Crystal  Symmetry  Case  Method  Remark  Result  measured
BaIr2BAs  I4mm  P substituting for As, 1 in 5  DFT (PBEsol)  -  density of states within about 0.4 eV of the Fermi level 0.314 states/eV per atom  -
PdCuGa(100)  I4mm, No. 107  film thickness 4.6 Å  r2SCAN meta-GGA  -  work function 4.62 eV  -
LiH3N3C3O3Cl  R3m, No. 160  -  HSE06 hybrid DFT  -  lattice constant a 7.713 Å; lattice constant c 10.07 Å  a = 7.708, c = 9.448 Å (synchrotron powder X-ray diffraction)
Pd2Ni3GeSi3(010)  Amm2, No. 38  film thickness 5.4 Å  r2SCAN meta-GGA  -  work function 4.87 eV  -
rock salt hafnium(III) nitride  Fm-3m, No. 225  lithium-on-hafnium substitution, dopant: Li, 6.25%  r2SCAN meta-GGA  -  lattice constant a 4.498 Å; mean distance from the doped site to its 6 nearest neighbours 2.256 Å; change in volume per atom -0.904 %  -
La2Pt4AlSi3  C222, No. 21  neutral silicon self-interstitial, 30-atom simulation cell  GAM  -  density of states within about 0.4 eV of the Fermi level 0.478 states/eV per atom  -
Pb5S2Se2Te  Cm, No. 8  tin-on-lead substitution (next to 3 S and 3 Se), on 1 of 15 sublattice sites  HSE06 hybrid DFT  -  substitution energy 0.46 eV  -
Hf2WCr3  R-3m, No. 166  zirconium-on-hafnium substitution, dopant: Zr, 12.5%  r2SCAN+rVV10  -  density of states within about 0.4 eV of the Fermi level 0.610 states/eV per atom  -
BeCd3Zn2Te6  P1, No. 1  -  vdW-DF3-opt1  -  theoretical widest gap near the Fermi level 0.943 eV; theoretical gap between filled and empty levels 0.943 eV  -
Pb2Sn2S3Se  P4mm, No. 99  -  DFT-LDA  doubtful: the gap is so narrow that the bands may be inverted  hole mass (harmonic mean over directions) 0.167 m_e  -
Ti2C  Pnma  (100) surface, 9.9 Å film  BEEF-vdW  -  density of states within about 0.2 eV of the Fermi level 0.925 states/eV per atom  -
In3Al4P6As  Cm  Pb substituting for Al (site 3 of 4), 1 in 12  DFT-LDA  -  theoretical widest gap near the Fermi level 0.811 eV; theoretical gap between filled and empty levels 0.000 eV  -
SnCSi6  I212121  -  DFT-LDA  -  density of states within about 0.4 eV of the Fermi level 0.081 states/eV per atom  -
HfSeTe  Pm  sheet, 2 layers  r2SCAN+rVV10+SOC  -  theoretical band gap 0.00 eV  -
WPt3Ni  C2/c  -  HISS  -  density of states within about 0.2 eV of the Fermi level 0.467 states/eV per atom  -
Y3Sc5N8  C2/m  As substituting for N (site 1 of 4), 1 in 16  DFT (PBEsol)  -  substitution energy 3.86 eV  -
LaGaGe  P3m1, No. 156  copper-on-gallium substitution, on 1 of 8 sublattice sites  WC  doubtful: it includes the strain energy of another functional's geometry  substitution energy 0.23 eV  -
HfRh2Zn  P4/mmm, No. 123  neutral antisite zinc on the rhodium sublattice, 32-atom simulation cell  DFT (PBEsol)  -  density of states within about 0.4 eV of the Fermi level 0.369 states/eV per atom  -
Nb2VMo(110)  F-43m, No. 216  film thickness 4.5 Å  r2SCAN meta-GGA  -  mean distance to the nearest neighbour 2.506 Å; distance between the film's outermost nuclei 2.377 Å; shortest distance between two atoms 2.409 Å  -
Hf3Ru3Ge2Si  P-62m, No. 189  -  HSE06 hybrid DFT  -  density of states within about 0.4 eV of the Fermi level 0.300 states/eV per atom  -
ZnTe  P63mc  (10-10) surface, 11.1 Å film  r2SCAN meta-GGA  -  mean distance to the nearest neighbour 2.583 Å; distance between the film's outermost nuclei 10.46 Å; shortest distance between two atoms 2.482 Å  -
CsKCd2Sb2  P-3m1, No. 164  -  PET-MAD-S 1.6 (machine-learned potential)  -  elastic constant C44 11.71 GPa; Poisson's ratio (Hill average) 0.205; longitudinal speed of sound in a polycrystal 3.078 km/s; transverse speed of sound in a polycrystal 1.875 km/s; elastic Debye temperature 184.2 K  -
ScFeAl2  P4/mmm, No. 123  neutral aluminum vacancy, 32-atom simulation cell  DFT (PBEsol)  -  mean outward shift of the defect site's first shell of neighbours -0.021 Å; largest shift of a host atom 0.075 Å  -
LaGa2SiGe  P3m1  -  PET-OMat-S (machine-learned potential)  -  energy of mixing from LaGa2Ge2 and LaGa2Si2 in the P-3m1 structure -0.516 meV/atom  -